Computed values

With DFT-PBEsol, we obtain for yttrium substituting for calcium (Y_{Ca}) in Ca1 F1 H1 in F-43m (1 of 8 replaced) an energy of substitution of 1.19 eV.
Calculations on the (001) face of rutile HfO2 (8.0 Å slab) with DFT (LDA) yield a γ_surf of 2.41 J m-2.
Calculations on a neutral sulfur vacancy (V_{S}) (site 1 of 3) in Hf1 S3 Se1 Zr1 in P3m1 (24-atom supercell, referenced to the pure elements) with MACE-MPA-0+D3(BJ) (machine-learned potential) yield an energy of formation of 3.81 eV.
With DFT-PBEsol, we obtain for the (001) face of Ge1 Ni2 Si1 in P2_1/m (5.7 Å slab) a density of states within about 0.2 eV of the Fermi energy of 0.564 states/eV per atom.
With DFT-r2SCAN, we obtain for the (010) face of marcasite-type OsP2 (8.8 Å slab) an avg. NN distance r_NN of 2.248 Å, a distance between the top and bottom atomic planes of the slab of 7.505 Å and a shortest interatomic distance of 2.211 Å.
Calculations on a neutral nitrogen vacancy (V_{N}) (next to 1 Hf and 5 Ti) in Hf1 N4 Ti3 in Cmmm (calculated in a cell of 32 atoms) with DFT-PBEsol yield a density of states within about 0.4 eV of the Fermi energy of 0.398 states/eV per atom.
In experiments on Ni1 Si1 (Pnma), the work function is 4.84 eV (approximate value). Calculations on the (001) face of Ni1 Si1 in Pmmn (18.7 Å slab) with DFT-PBEsol yield an E_vac − E_F of 4.60 eV.
Calculations on Cu2 In1 O4 Sc1 in P-3m1 with SevenNet-l3i5 (machine-learned potential) yield an E_f of -1.76 eV per atom.
Calculations on the (010) face of Co2 Cr1 O6 Pd3 in C2/m (12.8 Å slab) with DFT-PBEsol yield a net spin moment of 0.34 Bohr magnetons per atom.
Experiment gives PrOCl (P4/nmm) a volume of 18.63 Å³/atom (diffraction). Calculations on PbFCl-type PrOCl in P4/nmm with PET-OMat-S (machine-learned potential) yield an average volume per atom of 19.3 A^3/atom.
With DFT-PBEsol, we obtain for the (001) face of B1 GeC (8.7 Å slab) an avg. NN distance r_NN of 2.116 Å, a distance between the top and bottom atomic planes of the slab of 6.417 Å and a shortest interatomic distance of 2.114 Å.
With DFT-PBEsol, we obtain for Al2 As1 Ga3 Sb4 in Imm2 an average volume per atom of 27.5 A^3/atom.
With DFT-r2SCAN, we obtain for a two-dimensional crystal of Mo1 Te4 W1 in Cm (2-layer stack) (remark: doubtful) an ionization potential (IP) of 4.85 eV.
Calculations on the (010) face of Si2 Ti1 Zr1 in Pmn2_1 (6.8 Å slab) with DFT-r2SCAN yield a density of states within about 0.2 eV of the Fermi energy of 0.463 states/eV per atom.
Calculations on a two-dimensional crystal of S5 Se1 Ta3 with DFT-PBEsol (remark: doubtful) yield an E_vac − E_F of 4.98 eV.
Calculations on a two-dimensional crystal of S1 Sb6 Te8 in C2/m (layer count 1) with PET-OMat-S+D3(BJ) (machine-learned potential) yield an E_f of -0.07 eV per atom.
Calculations on iron substituting for molybdenum (Fe_{Mo}) (site 1 of 2) in Mo2 Se1 Te7 V2 in P3m1 (x_Fe = 25%) with rVV10 yield a density of states within about 0.4 eV of the Fermi energy of 0.453 states/eV per atom, a spin polarisation of the electronic states near the Fermi level of -12.70 %, a total spin moment m_s of the cell of 5.249 μB and a largest single-site spin moment (m_max) of 1.778 μB.
With WC, we obtain for Al1 In1 O3 in R32 (remark: doubtful: it includes the strain energy of another functional's geometry) an E_f of -2.38 eV per atom.
With MACE-MPA-0 (machine-learned potential), we obtain for the (110) face of N3 Ti2 Zr1 in I4/mmm (6.6 Å slab) a γ_surf of 1.35 J m-2.
With MACE-MPA-0 (machine-learned potential), we obtain for Al1 Ga1 Sc1 Ta1 in Pmm2 a lowest q = 0 optical phonon frequency ν_opt (minus sign if imaginary) of 74.11 cm-1.
Calculations on a neutral S-on-Se antisite (site 1 of 2) in GeSSe in P3m1 (24-atom cell) with PBE+D3(BJ) yield an average outward displacement of the defect's nearest neighbors of -0.025 Å and a maximum host-atom displacement Δr_max of 0.026 Å.
Calculations on zincblende BeTe with GFN1-xTB (tight binding) yield an average volume per atom of 21.4 A^3/atom.
Experiment gives Li1 O3 Ta1 (R3c) a density of 7450 kg/m³, or 7.45 g/cm³ (single crystal, trigonal 3m). With DFT-PBEsol, we obtain for Li1 O3 Ta1 in Cmcm a lattice parameter a of 6.590 Å, a cell length b of 7.512 Å, a c of 5.629 Å, a ρ of 5.623 g/cm^3, an avg. NN distance r_NN of 1.901 Å and a shortest interatomic distance of 1.795 Å.
Calculations on bismuth substituting for silicon (Bi_{Si}) (next to 4 C) in C2 Ge1 Si2 Sn1 in P3m1 (1 of 8 replaced) with PET-OMat-S (machine-learned potential) yield an energy of substitution of 2.03 eV.
Calculations on the (010) face of Ge1 Pt2 Si1 in Pmc2_1 (18.3 Å slab) with DFT (LDA) yield a density of states within about 0.2 eV of the Fermi energy of 0.407 states/eV per atom.
With DFT-PBEsol, we obtain for the (010) face of CrB-type YGe (10.8 Å slab) an E_vac − E_F of 2.61 eV.
Calculations on C3 Ge1 Ta4 in P-43m with TPSS yield a density of states within about 0.4 eV of the Fermi energy of 0.413 states/eV per atom.
Calculations on the (001) face of scheelite CaWO4 (11.5 Å slab) with DFT-PBE yield an avg. NN distance r_NN of 1.905 Å, a distance between the top and bottom atomic planes of the slab of 10.56 Å and a shortest interatomic distance of 1.781 Å.
With DFT-PBE, we obtain for the (010) surface of FeB-type TiSi in Pnma (3.6 Å film) a density of states within about 0.2 eV of the Fermi energy of 0.848 states/eV per atom.
With PBE+D3, we obtain for Al2 Ga2 In1 Sb5 in Imm2 a calculated lowest direct band-gap energy E_dir of 0.188 eV.
With PET-OMAD-S+D3(BJ) (machine-learned potential), we obtain for Ga4AlSb5 in R3m (remark: without LO-TO splitting) a highest-frequency Γ mode without LO–TO splitting of 332 cm-1.
Calculations on the (0001) face of β-Sn3N4 (5.2 Å slab) with DFT-PBEsol yield an avg. NN distance r_NN of 2.011 Å, a distance between the top and bottom atomic planes of the slab of 4.791 Å and a shortest interatomic distance of 1.940 Å.